Benchmark for CeRh3B (Pm-3m)

### Volume
| source | value | notes |
|---|---|---|
| PBEsol | 14.58 Å³/atom | calculated |
| PBE | 15.15 Å³/atom | calculated |
| SevenNet-l3i5 (machine-learned potential) | 15.29 Å³/atom | calculated |
| r2SCAN+rVV10 | 14.75 Å³/atom | calculated |
| r2SCAN | 14.9 Å³/atom | calculated |
| CHGNet 0.3.0 (machine-learned potential) | 15.28 Å³/atom | calculated |
| SevenNet-0 (machine-learned potential) | 15.29 Å³/atom | calculated |
| LDA | 14.38 Å³/atom | calculated |
| lab | 14.56 Å³/atom | diffraction |

### Band gap
| source | value | notes |
|---|---|---|
| v2-sregTM | 0.00 eV | calculated |
| r2SCAN | 0.00 eV | calculated |
| WC | 0.00 eV | calculated |
| PBEsol+SOC | 0.00 eV | calculated |
| LDA | 0.00 eV | calculated |
| HSE06 | 0.00 eV | calculated |
| r2SCAN+rVV10 | 0.00 eV | calculated |
| PBE | 0.00 eV | calculated |
| PBEsol | 0.00 eV | calculated |
| lab | 0 eV | a metal, no gap |

### Lattice constant a
| source | value | notes |
|---|---|---|
| PBEsol | 4.178 Å | calculated |
| lab | 4.188 Å | anti-perovskite, X-ray diffraction |
| lab | 4.176 Å | diffraction |
| lab | 4.18 Å | polycrystal, powder X-ray diffraction |